Formula & Symmetry & Functional & Result & observed \\
\hline
Cu2Ni4Te3O12 & P-1 & r2SCAN+U & calculated minimum vertical gap between the valence and conduction bands 1.24 eV & - \\
TaZnMgLaO6 & P42/n & HSE & calculated minimum vertical gap between the valence and conduction bands 5.17 eV & - \\
TaAgBa2O5 & Cmcm & HSE & calculated minimum vertical gap between the valence and conduction bands 3.27 eV; calculated band gap with SOC 2.76 eV & - \\
Cd2BiBr2 & P21/c & HSE & calculated minimum vertical gap between the valence and conduction bands 0.90 eV; calculated band gap with SOC 0.65 eV & - \\
ZnBaS2 & P3121 & HSE & calculated minimum vertical gap between the valence and conduction bands 3.86 eV; calculated band gap with SOC 3.86 eV & - \\
BeCuAgSiTe4 & I-4 & HSE06+D3 & calculated minimum vertical gap between the valence and conduction bands 1.74 eV; calculated band gap with SOC 1.27 eV; crystallographic density Dx 5.93 g/cm³; E_compound − E_competing phases 9 meV/atom & - \\
La4O5Te & I-4 & HSE & calculated minimum vertical gap between the valence and conduction bands 3.07 eV; calculated band gap with SOC 2.75 eV & - \\
Rb4KAu2Br3 & P4/mmm & HSE & calculated minimum vertical gap between the valence and conduction bands 2.01 eV; calculated band gap with SOC 0.75 eV & - \\
Li4MoO5 & P-1 & r2SCAN+U & calculated minimum vertical gap between the valence and conduction bands 3.26 eV & - \\
lead lutetium tantalate & P21/c & HSE & calculated minimum vertical gap between the valence and conduction bands 3.86 eV; calculated band gap with SOC 3.57 eV & - \\
Mo3Zn2O8 & P63mc & r2SCAN+U & calculated minimum vertical gap between the valence and conduction bands 2.40 eV & smallest direct gap 1.9 eV (single crystal, photoelectrochemical photocurrent spectrum) \\
InCsO2 & R-3m & r²SCAN & calculated minimum vertical gap between the valence and conduction bands 2.75 eV & - \\
ordered In0.5Al0.5Cl2 & Pnma & HSE & calculated minimum vertical gap between the valence and conduction bands 4.97 eV; calculated band gap with SOC 4.88 eV & - \\
PdTaCu3Te4 & P-43m & HSE & calculated minimum vertical gap between the valence and conduction bands 1.80 eV & - \\
Bi3GeVMoO12 & P2 & HSE & calculated minimum vertical gap between the valence and conduction bands 3.05 eV & - \\
chalcocyanite (cupric sulfate) & - & HSE & calculated minimum vertical gap between the valence and conduction bands 3.95 eV & - \\
MoLaN3 & Pna21 & HSE & calculated minimum vertical gap between the valence and conduction bands 1.73 eV & - \\
PtAc6I10 & P-1 & HSE & calculated minimum vertical gap between the valence and conduction bands 0.71 eV & - \\
IrInS3 & R3m & HSE & calculated minimum vertical gap between the valence and conduction bands 2.06 eV; calculated band gap with SOC 1.65 eV & - \\
beryllium tungstate & I-4 & HSE & calculated minimum vertical gap between the valence and conduction bands 6.50 eV; calculated band gap with SOC 6.42 eV & - \\
GaAlTe2 & P-1 & HSE & calculated minimum vertical gap between the valence and conduction bands 1.97 eV; calculated band gap with SOC 1.90 eV & - \\
CuBi3O6 & P2/m & r2SCANh & calculated minimum vertical gap between the valence and conduction bands 1.43 eV; crystallographic density Dx 9.00 g/cm³; E_compound − E_competing phases 88 meV/atom & - \\
La2(CN2)3 & R-3c & HSE & calculated minimum vertical gap between the valence and conduction bands 5.00 eV; calculated band gap with SOC 4.94 eV; crystallographic density Dx 3.11 g/cm³; E_compound − E_competing phases 21 meV/atom & - \\
GaAc2KSe5 & I4/mcm & HSE & calculated minimum vertical gap between the valence and conduction bands 1.70 eV; crystallographic density Dx 5.95 g/cm³ & - \\